First-principles data

Formula & Space group & System & Theory & Atomic volume [Å³/atom] & expt. \\
\hline
tetragonal Na$_2$PH & I4mm, #107 & - & MS2 & 19.6 & - \\
orthorhombic IrGe$_2$ & Pnnm, #58 & - & DFT-LDA & 16.8 & - \\
tetragonal Ag$_2$Hf & P4/nmm, #129 & - & r2SCAN meta-GGA & 18.9 & - \\
hexagonal AuCaSb & P6$_3$mc, #186 & ε_[1$\bar{1}$00] = +1.2%, uniaxial & HSE06 hybrid DFT & 25.2 & unstrained AuCaSb (P63/mmc): volume = 23.85 Å³/atom (diffraction) \\
trigonal Hg$_4$CdMgTe$_6$ & P3m1, #156 & biaxial ε$_∥$ = +1%, (0001) plane & HSE06 hybrid DFT & 35.5 & - \\
orthorhombic ZnCu$_2$SiSe$_2$Te$_2$ & Fmm2, #42 & ε_[001] = -2%, uniaxial & LDA+U & 22.5 & - \\
monoclinic LiO$_8$ & Cm, #8 & - & DFT-LDA & 9.4 & - \\
Na2ZnSnS4 & I-42m & - & vdW-DF3-opt2 & 24.8 & - \\